Calculated properties

dhcp magnesium [P6_3/mmc, no. 194], relaxed from P63/mmc by DFT-PBE -> atomic volume 22.9 Å³/atom
sodium iron arsenide [P4/nmm, no. 129] by DFT-PBE -> atomic volume 18.2 Å³/atom
Sr2HfSnO6 [I4/m], +1% uniaxial strain along [110] by DFT (LDA) -> atomic volume 13.0 Å³/atom
ZrSi2O6 [C222, no. 21], under 4 GPa by rigid-ion Morse (force field) -> atomic volume 17.1 Å³/atom
Zr3Si3C4Ge2 [P3m1, no. 156] by rev-vdW-DF2 -> atomic volume 15.9 Å³/atom
germanium tetrafluoride [I4/mmm, no. 139] by PBE+D3(BJ) (remark: doubtful) -> atomic volume 13.3 Å³/atom [experiment: GeF4 (I-43m): volume 16.50 Å³/atom (diffraction)]
orthorhombic tridymite (silica) [C222_1, no. 20], -0.8% biaxial strain parallel to (100) by non-SCC DFTB (tight binding) -> atomic volume 13.6 Å³/atom [experiment: unstrained SiO2 (C2221): volume 15.08 Å³/atom (diffraction)]
Pb3CdSn2Te6 [Amm2, no. 38], -3% biaxial strain parallel to (100) by DFT-PBE -> atomic volume 31.6 Å³/atom
kochkarite (PbBi4Te7) [P-3m1, no. 164], -0.75% biaxial strain parallel to (0001) by GFN1-xTB (tight binding) -> atomic volume 30.2 Å³/atom
InBTeF4 [F-43m, no. 216] by DFT-r2SCAN -> atomic volume 15.4 Å³/atom
TaW3S7Se [P3m1, no. 156] by PBE+D3(BJ) -> atomic volume 18.0 Å³/atom
SrZrCO [P3m1, no. 156] by DFT-PBEsol -> atomic volume 18.6 Å³/atom
Pb4S2SeTe [Pm] by rev-vdW-DF2 -> atomic volume 29.7 Å³/atom
Ca3In2As4 [Pnnm, no. 58] by DFT-PBEsol -> atomic volume 25.1 Å³/atom
ScTiN2 [P4mm, no. 99] by DFT-PBEsol -> atomic volume 10.2 Å³/atom
LaGa2 [Imma, no. 74] by MACE-MPA-0 (machine-learned potential) -> atomic volume 23.3 Å³/atom [experiment: LaGa2 (P6/mmm): volume 23.71 Å³/atom (diffraction)]
ZrGeSiO6 [P2, no. 3] by rigid-ion Morse (force field) -> atomic volume 19.0 Å³/atom
PtNiCu2Al4 [Pmmm], +2% biaxial strain in the (001) plane by DFT-PBE -> atomic volume 13.6 Å³/atom
LaRhGa3 [I4mm, no. 107] by DFT-r2SCAN -> atomic volume 19.8 Å³/atom
HfSnS2Se2 [P3m1, no. 156], +3% biaxial strain parallel to (0001) by r2SCAN+rVV10 -> atomic volume 25.2 Å³/atom
AsTe [Fm-3m, no. 225] by rev-vdW-DF2 -> atomic volume 26.7 Å³/atom
ZnTe [P6422], +0.75% biaxial strain in the (0001) plane by MACE-MPA-0 (machine-learned potential) -> atomic volume 26.8 Å³/atom [experiment: unstrained ZnTe (F-43m): volume 28.22 Å³/atom (diffraction)]
InGa2N3 [Imm2] by PBEsol+D3(BJ) -> atomic volume 12.6 Å³/atom
HoGd4Tl3 [I4/mcm, no. 140] by PBE+U -> atomic volume 30.0 Å³/atom
SnGeO4 [P21/c] by rigid-ion Morse (force field) -> atomic volume 10.0 Å³/atom
lithium hexafluoroplatinate(IV) [P4_2/mnm, no. 136], +2% biaxial strain parallel to (001) by PET-OMAD-S (machine-learned potential) -> atomic volume 11.3 Å³/atom [experiment: unstrained Li2PtF6 (P42/mnm): volume 10.93 Å³/atom (150 K, diffraction)]
MgCu2-type SrAl2 [Fd-3m, no. 227] by DFT-PBEsol -> atomic volume 23.0 Å³/atom
CdZnO2 [Cm, no. 8] by DFT-PBEsol -> atomic volume 13.7 Å³/atom
WZ aluminum arsenide by PBE+D3 -> atomic volume 23.2 Å³/atom [experiment: AlAs (F-43m): volume 22.67 Å³/atom (diffraction)]
ZrPtS4 [P2/m, no. 10], uniaxial strain ε = +3% along [001] by MACE-MPA-0+D3(BJ) (machine-learned potential) -> atomic volume 20.5 Å³/atom
BaSrZn2Ge2 [P-6m2, no. 187] by DFT-PBE -> atomic volume 26.8 Å³/atom
SnSi3C4 [Amm2], +4.5% uniaxial strain along [001] by PET-OMat-S (machine-learned potential) -> atomic volume 12.2 Å³/atom